IrKB [No. 129] by PBEsol -> ρ 5.22 g/cm³, density of states at the Fermi level 0.32 per eV per atom
FeB-type zirconium monosilicide by r2SCAN -> volume 17.7 Å^3/atom; vs measured: volume 17.41 Å³/atom (diffraction)
La2KGeCl2 [No. 164] by r²SCAN+rVV10 -> ρ 4.36 g/cm³, decomposition energy (negative if stable) 25 meV/atom, cohesive energy 4.49 eV atom⁻¹, density of states at the Fermi level 0.28 per eV per atom
cadmium(II) iodide (CdI2) [No. 51] by r2SCAN -> conduction-band density of states effective mass 0.50 m_e, minimum directional electron effective mass 0.43 m_e, electron effective mass in the heaviest direction 0.62 m_e, energy of the next band above the CBM at the same k-point, relative to the CBM 0.27 eV, hole DOS mass 2.04 m_e, minimum eigenvalue of the hole effective-mass tensor 0.64 m_e